First-principles data

| crystal | space group | case | method | cell volume per atom [Å³/atom] | measured |
|---|---|---|---|---|---|
| trigonal GaAl₂N₂As | P3m1, No. 156 | (10-10) plane strained biaxially by +0.75% | PBEsol | 14.0 | - |
| cubic ordered Mg₀.₂₅Cd₀.₇₅Te | Pm-3m, No. 221 | - | LDA | 26.1 | - |
| hexagonal Nb₄InAlC₂ | P-6m2, No. 187 | - | LDA | 14.7 | - |
| palmierite-type Ba₃Nb₂O₈ | - | - | r2SCAN | 17.4 | volume 17.29 Å³/atom (diffraction) |